{"formula": "CuAg2Mg", "sg": "I4/mmm, #139", "case": "(110) biaxial strain, ε = +2.4%", "xc": "r2SCAN meta-GGA", "D(E) averaged from about 0.2 eV below to about 0.2 eV above E_F [states/eV per atom]": 0.287, "mean Fermi speed [10⁵ m/s]": 12.69, "mean in-plane stress (negative in compression) [GPa]": 3.476}
{"formula": "Sn4Ge7Pb", "sg": "P3m1", "xc": "r2SCAN meta-GGA", "formation energy [eV/atom]": 0.13}
{"formula": "ZrNi2Ge2", "sg": "I4/mmm, #139", "xc": "HSE06 hybrid DFT", "D(E) averaged from about 0.2 eV below to about 0.2 eV above E_F [states/eV per atom]": 0.379}
{"formula": "ordered Y2P0.5As0.5Bi", "sg": "P2/m, #10", "xc": "DFT (PBEsol)", "elastic Debye temperature θ_D [K]": 269.5}
{"formula": "Al2Mg2Sr", "sg": "I4/mmm, #139", "xc": "HSE06 hybrid DFT", "formation energy [eV/atom]": -0.01}
{"formula": "Li5PS", "sg": "P4/mmm, #123", "case": "+0.8% uniaxial strain parallel to [001]", "xc": "DFT (PBEsol)", "energy difference ΔE with respect to the unstrained lattice [meV atom⁻¹]": 0.166, "longitudinal stress in uniaxial tension (+) or compression (−) [GPa]": 0.479}
{"formula": "AlB2-type MgB2", "sg": "P6/mmm", "xc": "HSE06 hybrid DFT", "formation energy [eV/atom]": -0.12, "experiment": "formation enthalpy -55.66 kJ/mol, or -0.1923 eV/atom (calorimetry)"}
{"formula": "ordered Pb2BeS1.5Se1.5", "sg": "C2/m, #12", "xc": "DFT (PBEsol)", "remark": "doubtful: the gap is so narrow that the bands may be inverted", "harmonic average of the effective mass of holes over crystal directions [mₑ]": 0.347}
{"formula": "ordered Cd0.8Zn0.2Te", "sg": "Imm2, #44", "xc": "PET-MAD-S 1.6 (machine-learned potential)", "V/N [Å³/atom]": 33.8}
{"formula": "Cd3SnSe4", "sg": "I-42m", "xc": "DFT (PBEsol)", "remark": "doubtful: the cell is unstable against strain in DFT", "elastic constant C11 [GPa]": 54.29, "elastic constant C12 [GPa]": 43.20, "elastic constant C13 [GPa]": 42.64, "elastic constant C33 [GPa]": 53.79, "elastic constant C44 [GPa]": -6.92}
{"formula": "TiYB4", "sg": "Pmmm, #47", "xc": "r2SCAN meta-GGA", "B_0 [GPa]": 198}
{"formula": "CdK2Br2Cl2", "sg": "C2/m, #12", "case": "(001) biaxial strain, ε = -2.25%", "xc": "DFT (PBEsol)", "lowest ω_opt(Γ) (< 0 if imaginary) [cm^-1]": 53.81}
{"formula": "PbSnS4", "sg": "I422, #97", "xc": "SOGGA", "remark": "doubtful: it includes the strain energy of another functional's geometry", "mixing enthalpy with respect to I4/mcm PbS2 and I4/mcm SnS2 [meV atom⁻¹]": 2.770}
{"formula": "GaB4As4Sb", "sg": "Imm2", "case": "on the lattice of GaB4P4Sb", "xc": "DFT (PBEsol)", "lowest ω_opt(Γ) (< 0 if imaginary) [cm^-1]": 63.05}
{"formula": "Gd3NiAg2", "sg": "P4/mmm", "xc": "PBEsol+DMFT", "largest local d moment surviving at long times in the paramagnet [μ_B]": 0.063, "largest instantaneous d-electron local moment [μ_B]": 1.028, "effective mass enhancement": 1.066}
{"formula": "aluminum monoselenide", "sg": "Pnnm, #58", "xc": "HSE06 hybrid DFT", "computed direct gap E_g,dir [eV]": 2.376}
{"formula": "Al3RhGa2", "sg": "Immm", "xc": "r2SCAN meta-GGA", "V/N [Å³/atom]": 15.9}
{"formula": "Y2Sr3O6", "sg": "I4/mmm, #139", "xc": "r2SCAN+D3(BJ)-ATM", "harmonic average of the effective mass of holes over crystal directions [mₑ]": 1.429}
{"formula": "ordered Cd0.2Hg0.4Zn0.4Se", "sg": "R3m, #160", "xc": "HISS+SOC", "m_e* [mₑ]": 0.09}
{"formula": "In2Ni3Ca", "sg": "P6/mmm, #191", "xc": "r2SCAN meta-GGA", "crystallographic density D_x [g/cm³]": 7.020, "mean nearest-neighbor separation [Å]": 2.674, "unit-cell parameter a [Å]": 5.467, "unit-cell edge length c [Å]": 4.075, "average distance from the In site to its 6 nearest neighbors [Å]": 2.577}
{"formula": "Cs2POF5", "sg": "I4mm, #107", "xc": "SevenNet-l3i5 (machine-learned potential)", "elastic constant C44 [GPa]": 5.76, "VRH Poisson's ratio": 0.335, "polycrystalline longitudinal elastic wave velocity v_l [km s⁻¹]": 2.557, "polycrystalline shear wave velocity [km s⁻¹]": 1.274, "elastic Debye temperature θ_D [K]": 155.3}
{"formula": "2H-cuprous aluminate", "sg": "P6_3/mmc, #194", "case": "(11-20) biaxial strain, ε = -3.6%", "xc": "PBEsol+D3(BJ)", "average ε_∞": 5.705, "long-wavelength refractive index n_∞ averaged over polarisation directions": 2.388, "experiment": "unstrained CuAlO2 (R-3m): electronic permittivity 3.6 (single crystal, along c, refractive index from interference fringes)"}
{"formula": "Ag2InAlSe4", "sg": "I-4", "xc": "DFT (PBEsol)", "V/N [Å³/atom]": 25.6}
{"formula": "Cd2Ir3Zr2", "sg": "R-3m, #166", "xc": "r2SCAN meta-GGA", "formation energy [eV/atom]": -0.59}